Calculated properties

4H-SiC (space group P63mc), -2.4% (0001) biaxial strain; GGA-PBE; orientationally averaged effective hole mass (harmonic average) 0.739 m0 [experiment: unstrained SiC (4H, P63mc): hole mass = 1 m_e (density-of-states)]
trigonal AlGa5P6 (space group P3m1), +1% (0001) biaxial strain; GGA-PBE; atomic volume 21.2 Å³ per atom
rhombohedral ordered MgSn0.5Si0.5O3 (space group R3); HSE; calculated minimum direct energy gap 5.176 eV
3R-MoSSe; PBE+D3(BJ); calculated energy band gap 0.69 eV [experiment: MoSSe (P3m1): optical gap = 1.78 eV (film, 1 layer, 0 K, photoluminescence of the neutral exciton)]
orthorhombic-II HfO2, -1% (010) biaxial strain; GGA-PBE; static k value 26.6 [experiment: unstrained HfO2 (phase not stated): static permittivity = 21 (approximate value)]
alpha-PbCsBr3; rSCAN; orientationally averaged effective hole mass (harmonic average) 0.195 m0 [experiment: PbCsBr3 (Pnma): hole mass = 0.24 m_e (single crystal, angle-resolved photoelectron spectroscopy)]
MnSb2F8 (space group P21/c); PBE+U; magnetic moment 0.46 μB per atom
rhombohedral TiBaO3; PBE+SOC; ΔE relative to Amm2 -0.80 meV per atom
KI, 2D sheet, at the lattice parameters of TlI; LDA; minimum optical phonon frequency ω_min at the Γ point (imaginary modes negative) 24.95 cm⁻¹
B2 MoTa, +5.4% [001]/[110] shear strain; EAM (force field); minimum optical phonon frequency ω_min at the Γ point (imaginary modes negative) 157.0 cm⁻¹
δ-Al3Ni2 (space group P-3m1); SCAN; DOS within ~0.2 eV of EF 0.247 states/eV per atom
delafossite InCuO2 (space group R-3m), +0.5% (10-10) biaxial strain; PET-OMat-S (machine-learned potential) (remark: without LO-TO splitting); maximum zone-center phonon frequency (no LO-TO splitting) 618 cm⁻¹ [experiment: unstrained InCuO2 (3-layer polytype, R-3m): highest zone-centre phonon = 678 cm⁻¹ (powder, Raman)]